First-principles data

GGA-PBEsol run on NiSc in Pm-3m, -1.5% biaxial strain in the (001) plane (remark: doubtful: the k-mesh, or the interpolation on it, may be too coarse) finished: N(E) within ~0.2 eV of E_F = 0.638 states/eV per atom
GGA-PBE run on wurtzite GeSi finished: theoretical band gap E_g = 0.4 eV [experiment: Si0.5Ge0.5 (alloy, amorphous): optical gap = 1.43 eV (film, hydrogenated a-Si,Ge:H, about 50 at.% Ge, magnetron sputtered, Tauc plot)]
MEAM (force field) run on Pt2Mo-type Ni2V in Immm (remark: doubtful: it relaxed to a cell whose proportions differ from the given one's by over 8%) finished: lowest Γ-point phonon frequency excluding acoustic modes (imaginary reported as negative) = 226.0 1/cm
GGA-PBE run on cubic O3SrTi finished: V/N = 12 Å^3/atom [experiment: volume = 11.91 Å³/atom (diffraction)]
GGA-PBEsol run on Ge2Sc2SeTe4 in Cm finished: E_form = -0.7 eV atom⁻¹
GGA-PBEsol run on AuBiCo2O4 in C2/m, -2% isotropic strain within the (001) plane finished: V/N = 12 Å^3/atom
GGA-PBE run on Cd2SeS in P-4m2, +1% uniaxial strain along [100] finished: conduction-band effective mass = 0.09 m_0
WC run on C6NbTa5 in P-3m1 finished: N(E) within ~0.4 eV of E_F = 0.329 states/eV per atom
PBE+D3(BJ) run on In4SSe3 in P3m1, +1% isotropic strain within the (0001) plane finished: elastic strain energy = 1.008 meV/atom, mean in-plane normal stress in the tension-positive convention = 0.744 GPa
GGA-PBE run on Al3Co in Pm-3m finished: lowest Γ-point phonon frequency excluding acoustic modes (imaginary reported as negative) = 159.2 1/cm
GGA-PBEsol run on Bi3Sb in Pm, uniaxial strain ε = +0.75% along [001] finished: V/N = 34 Å^3/atom
GGA-PBE run on Co2FeNi in P4/mmm, uniaxial strain ε = +1% along [100] finished: N(E) within ~0.2 eV of E_F = 0.928 states/eV per atom, spin polarisation near the Fermi level = -48.37 %, largest local magnetic moment (spin contribution) = 2.521 Bohr magnetons
GGA-PBEsol run on Ag3Au3Sn2 in R3m, lattice parameters set to Ag3Cu3Sn2 values finished: mean distance to the closest neighbouring atom = 2.748 angstrom, average Au-site bond length (first coordination sphere) = 2.908 angstrom
SCAN run on NiSiV in F-43m finished: magnetic moment = 0.3 μB per atom
r²SCAN run on GeN8Si2Sn3 in Pm, under an applied pressure of 4 GPa finished: conduction-band effective mass = 0.27 m_0
GGA-PBE run on AlO3Y in I4/mcm, under an applied pressure of 2 GPa finished: V/N = 10 Å^3/atom [experiment: AlO3Y (P63/mmc) at ambient pressure: volume = 12.34 Å³/atom (diffraction)]
MACE-MPA-0 (machine-learned potential) run on calcite-type VBO3 in R-3c finished: V/N = 9 Å^3/atom [experiment: volume = 8.64 Å³/atom (diffraction)]
MACE-MPA-0 (machine-learned potential) run on Al5Rh in Amm2, uniaxial strain ε = +3% along [010] finished: elastic strain energy = 3.796 meV/atom, uniaxial stress (tension positive) = 2.474 GPa
GGA-PBEsol run on C5Mo2Si3 in P3m1 finished: N(E) within ~0.2 eV of E_F = 0.341 states/eV per atom
MACE-MPA-0 (machine-learned potential) run on Ca2Sn2Se3Te3 in Cm (remark: doubtful: it relaxed to a cell whose proportions differ from the given one's by over 8%) finished: V/N = 32 Å^3/atom
GGA-PBE run on Ti2TaC2Si in P63mc, +1.5% biaxial strain in the (0001) plane finished: lattice constant a = 3.139 angstrom, c = 17.61 angstrom, ρ = 7.264 g/cc, mean distance to the closest neighbouring atom = 2.244 angstrom, d_min(Ti–first shell) = 2.121 angstrom, maximum first-shell Ti–neighbour separation r_max = 2.215 angstrom
GGA-PBE run on Hf2Li6O7 in C2/c, +3% isotropic strain within the (001) plane (remark: doubtful) finished: directional harmonic mean hole mass ⟨1/m_h*⟩⁻¹ = 1.496 m_0
GGA-PBE run on IrMoO4 in Cmmm, at 15 GPa (remark: not the ground state) finished: V/N = 11 Å^3/atom
PET-MAD-S 1.6 (machine-learned potential) run on diamond cubic Si finished: shear modulus (VRH average) = 56.01 GPa, E_VRH = 138.2 GPa, elastic constant C11 = 141.3 GPa, elastic constant C12 = 59.35 GPa, elastic constant C44 = 69.03 GPa, Poisson's ratio ν_H in the Hill approximation = 0.234 [experiment: shear modulus = 66.5 GPa, Young's modulus = 160 GPa (diamond), C11 = 165 GPa (cubic, single crystal, 298 K), C12 = 63.9 GPa (diamond, 300 K), C44 = 80.36 GPa, Poisson's ratio = 0.22 (diamond, single crystal)]
GGA-PBEsol run on Ti4GeSi7 in C2 finished: V/N = 14 Å^3/atom
revTPSS run on Pb2ZrRuO6 in P4mm, at 8 GPa (remark: doubtful: it includes the strain energy of another functional's geometry) finished: enthalpy difference with respect to the Fm-3m structure = 34.65 meV/atom
GGA-PBEsol run on Co3Ni2Ru in Pmmm finished: E_form = 0.1 eV atom⁻¹
PET-OMat-S (machine-learned potential) run on Co2Ni3Pd in P3m1, (0001) biaxial strain, ε_∥ = -4.5%, ε_⊥ = 0 finished: elastic strain energy = 77.15 meV/atom, mean in-plane normal stress in the tension-positive convention = -26.86 GPa
GGA-PBEsol run on Be12Ta in I4/mmm finished: N(E) within ~0.4 eV of E_F = 0.182 states/eV per atom
GGA-PBEsol run on alpha-Ta2C in P-3m1, -1.5% biaxial strain in the (0001) plane finished: perpendicular strain ε_⊥ along the (0001) normal = 0.911 %
HSE06@PBE run on GaAl2As3 in P3m1, on the lattice of GaAl2P3 finished: theoretical minimum vertical band gap = 2.648 eV
PET-OMAD-S (machine-learned potential) run on C3GeSi3Sn in P3m1 (remark: without LO-TO splitting) finished: top zone-centre optical mode = 806 1/cm